Computed values

## rutile TiO2 [P42/mnm], -0.75% uniaxial strain along [001]
HSE06 hybrid DFT results
calculated smallest direct gap: 3.414 eV
measured: unstrained TiO2 (rutile, P42/mnm): smallest direct gap 3.2 eV

## PbSnO3 [P4mm, tetragonal]
GW (G₀W₀@PBE) results
calculated smallest direct gap: 3.591 eV
measured: PbSnO3 (Fd-3m): band gap 2.8 eV (powder, UV-vis diffuse reflectance)

## Sn2GeSiO8 [P-4m2, tetragonal]
DFT (PBEsol) results
calculated smallest direct gap: 2.474 eV

## K2BiNbO6 [Fm-3m, cubic], cell parameters taken from K2TaNbO6
HSE06@PBE results
calculated smallest direct gap: 2.654 eV

## Sb4SeTe5, atomically thin sheet, biaxially strained in plane by +0.5%
PBE0@PBE results
calculated smallest direct gap: 1.776 eV

## TiSi2O6 [C2]
DFT-LDA results
calculated smallest direct gap: 4.313 eV

## CuGaSSe [Cc, monoclinic]
HSE06 hybrid DFT results
calculated smallest direct gap: 1.671 eV
measured: CuGaSSe (I-42d): optical gap 1.92 eV (temperature not clearly stated, probably 77 K, absorption)

## GeSb2S2Te2 [R3m, rhombohedral]
HSE06 hybrid DFT results
remark: doubtful: the step to a band edge, which was taken from another method's bands, may not hold here
calculated smallest direct gap: 0.526 eV

## W4Se7Te [P3m1, trigonal], +1.5% (0001) biaxial strain
GLLB-SC results
calculated smallest direct gap: 1.167 eV

## Ga2AlAs3 [I-4m2], +2% biaxial strain in the (001) plane
GW (G₀W₀@PBE) results
calculated smallest direct gap: 1.069 eV

## InAlN2 [I-42d, tetragonal]
HSE06@PBE results
calculated smallest direct gap: 2.490 eV
measured: Al0.5In0.5N (alloy, wurtzite, P63mc): optical gap 2.56 eV (film, sputtered on sapphire, degenerate n-type 10^20-10^21 cm-3, Burstein-Moss shifted)

## In2B3N5 [Fmm2, orthorhombic], at 1 GPa
HSE06@PBE results
calculated smallest direct gap: 3.610 eV

## Zn2SeS [P3m1, trigonal], ε = +2% along [11-20], all other strain components zero
HSE06 hybrid DFT results
calculated smallest direct gap: 2.612 eV

## GeSi2N4 [P2_1/m, monoclinic], (001) in-plane biaxial strain of +1.6%, no out-of-plane cell relaxation
DFT (PBE) results
calculated smallest direct gap: 3.238 eV

## Sn2Ge2SSe3 [Pm], +2.4% uniaxial strain along [100], other dimensions held
PBEsol0 results
calculated smallest direct gap: 2.014 eV

## ScAlN2 [P3m1, trigonal]
GW (G₀W₀@PBE) results
calculated smallest direct gap: 4.317 eV

## Li2PdP2O7 [Imma, orthorhombic]
DFT (PBE) results
calculated smallest direct gap: 0.917 eV

## Sn3CdO4 [P4mm, tetragonal]
r2SCAN+rVV10 results
calculated smallest direct gap: 1.376 eV

## Ba2TiPbO6 [Amm2, orthorhombic], +1.5% (001) biaxial strain
LDA+U results
calculated smallest direct gap: 1.121 eV

## MgS [P6_3mc, hexagonal]
GLLB-SC results
calculated smallest direct gap: 6.349 eV

## CaMgSi [Pnma], -0.75% biaxial strain in the (001) plane
r2SCAN meta-GGA results
remark: doubtful: the gap is so narrow that the bands may be crossed or inverted
calculated smallest direct gap: 0.126 eV
measured: unstrained CaMgSi (Pnma): band gap 0.26 eV (photoemission)

## CsO [Immm, orthorhombic], +2% (100) biaxial strain
vdW-DF-C09 results
calculated smallest direct gap: 2.086 eV

## Ba4HfO6 [R-3c], -0.5% biaxial strain in the (0001) plane
DFT (PBE) results
calculated smallest direct gap: 3.234 eV

## TlGaSe2 [I222, orthorhombic], ε = +3% along [010], all other strain components zero
DFT (PBE) results
calculated smallest direct gap: 0.633 eV